Calculated properties

Calculations on hexagonal diiron phosphide (non-spin-polarized) with PBEsol yield a calculated band gap of 0.0 eV. Measurements on Fe2P (P-62m) find a band gap of 0 eV (metallic, no gap).
Calculations on Fe2Pt3Ni3 [Pmmm] with EAM (force field) yield a shear modulus (Hill average) of 52.03 GPa and a Young's modulus (Hill average) of 143.3 GPa.
With PET-MAD-S 1.6 (machine-learned potential), we obtain for ordered Cd0.5Hg0.5S [Pmn21] a bulk modulus of 57 GPa.
With GW (G0W0@PBE), we obtain for ScPdSb [F-43m] (on the lattice of ScNiSb) a calculated band gap of 0.5 eV. When unstrained ScPdSb (F-43m) is measured, the band gap is 0.23 eV.
Calculations on PbMgSSe [P4/mmm] with SevenNet-l3i5 (machine-learned potential) yield a shear modulus (Hill average) of 29.71 GPa, a Young's modulus (Hill average) of 76.12 GPa, an elastic constant C11 of 94.88 GPa, an elastic constant C12 of 54.34 GPa, an elastic constant C13 of 24.43 GPa and an elastic constant C33 of 125.2 GPa.
With HSE06@PBE, we obtain for a sheet of SiP (silicon monophosphide) (isotropic in-plane strain of -1%) a calculated band gap of 2.6 eV.
Calculations on SnGeSSe [Pm] (-1.5% biaxial strain in the (001) plane) with r2SCAN+rVV10 yield a volume of 24 Å³/atom.
With GW (G0W0@PBE), we obtain for KTaO2S [P4/mmm] (at 20 GPa) a calculated smallest direct gap of 1.954 eV.
With SevenNet-l3i5 (machine-learned potential), we obtain for Hf3Mo3Sn2 [R32] (-1.2% biaxial strain in the (11-20) plane) a volume of 19 Å³/atom.
Calculations on ZnCd3Se4 [P-43m] with PBE yield a bulk modulus of 48 GPa.
With r²SCAN, we obtain for PbSi3C4 [Cm] an electron effective mass of 0.46 m_e.
With EAM (force field), we obtain for TiTa [Cmmm] (-1.2% axial strain in the [100] direction) a lowest optical phonon at the zone centre (negative if imaginary) of 72.63 cm⁻¹.
With PET-MAD-S 1.6 (machine-learned potential), we obtain for Ga2AlN2P [P3m1] ((0001)-plane biaxial strain: +1.5%, cell clamped out of plane) an energy relative to the unstrained cell of 6.058 meV/atom and a mean in-plane stress, positive in tension of 4.566 GPa.
With HSE06@PBE, we obtain for Mg2SnSiO6 [R3] a calculated band gap of 5.1 eV.
Calculations on zincblende aluminium phosphide [F-43m] with GFN1-xTB (tight binding) (remark: without LO-TO splitting) yield a highest zone-center phonon of 369 cm-1. When AlP (F-43m) is measured, the zone-centre TO phonon is 440 cm⁻¹ (zincblende).
With r²SCAN, we obtain for 4H-elemental silicon a bulk modulus of 98 GPa. Experiment gives Si (Fd-3m) a bulk modulus of 97.8 GPa.
Calculations on HfZrN [Cmmm] with vdW-DF-cx yield a volume of 16 Å³/atom.
With Stillinger-Weber (force field), we obtain for Cd4TeSSe2 [P3m1] (-3% biaxial strain in the (0001) plane) an energy relative to the unstrained cell of 17.31 meV/atom and a mean in-plane stress, positive in tension of -3.446 GPa.
With PBE+D3(BJ), we obtain for ordered AlSe0.5S0.5 [P-6m2] a hole mass (harmonic mean over directions) of 0.518 m_e, a shear modulus (Hill average) of 19.34 GPa, a Young's modulus (Hill average) of 48.40 GPa, an elastic constant C11 of 101.4 GPa and an elastic constant C12 of 26.91 GPa.
Calculations on In3PSb2 [I-4m2] (+0.5% (001) biaxial strain) with PBE+D3(BJ) (remark: without LO-TO splitting) yield a highest zone-center phonon of 269 cm-1.
Calculations on ordered Hg0.2Cd0.8Te [I-4] (lattice fixed to that of HgZn4Te5) with PBE yield an electron effective mass of 0.07 m_e.
Calculations on ordered Hf0.5Zr0.5O2 [P-4m2] (+3.6% axial strain in the [001] direction) with HSE06@PBE yield a calculated band gap of 6.4 eV.
Calculations on TaNbN [P4/nmm] (-1% (110) biaxial strain) with PBEsol yield a strain normal to the (110) plane of 0.713 %.
Calculations on MgZn5O6 [C222] (+1.5% axial strain in the [001] direction) with PBEsol yield a longest distance from Mg to its first shell of neighbours of 1.968 Å and a mean transverse strain of -0.648 %.
With PET-OMAD-S+D3(BJ) (machine-learned potential), we obtain for In3GaAl2Sb6 [Cm] a shear modulus (Hill average) of 23.56 GPa, a Young's modulus (Hill average) of 61.00 GPa, a Poisson's ratio (Hill average) of 0.295, a Vickers hardness (empirical estimate) of 3.557 GPa, a longitudinal speed of sound in a polycrystal of 3.861 km/s and a transverse speed of sound in a polycrystal of 2.083 km/s.
Calculations on a sheet of ordered Mg0.5Zn0.5Cl2 with PET-OMat-S (machine-learned potential) yield a mean in-plane Young's modulus of the sheet of 33.16 N/m.
With rSCAN, we obtain for a sheet of GeCrTe3 (isotropic in-plane strain of +3.2%) an electron affinity of 4.6 eV.
With HSE03, we obtain for trigonal GST147 ((0001)-plane biaxial strain: +2.4%, cell clamped out of plane) a calculated band gap of 0.4 eV. Experiment gives GeSb4Te7 (amorphous) an optical gap of 0.5 eV (film, optical transmission).
With r²SCAN, we obtain for TaVO5 [P21/m] (-2% axial strain in the [100] direction) a volume of 13 Å³/atom. As measured, unstrained TaVO5 (Pnma) has a volume of 16.19 Å³/atom (diffraction).
Calculations on ZrSSe [P3m1] with PBE+D3(BJ) yield a density of 4.850 g/cm³, a mean distance to the nearest neighbour of 2.598 Å, a lattice constant a of 3.686 Å, a lattice constant c of 5.887 Å and a mean distance from the Zr site to its 6 nearest neighbours of 2.621 Å.
Calculations on ordered Si0.5Ge0.5 [P63/mmc] with r²SCAN yield a density of states within about 0.2 eV of the Fermi level of 0.322 states/eV per atom, a mean Fermi velocity of 12.20 10⁵ m/s and an energy relative to the I-4m2 structure of 19.01 meV/atom.
With Stillinger-Weber (force field), we obtain for ordered HgSe0.5Te0.5 [P-4m2] a volume of 31 Å³/atom.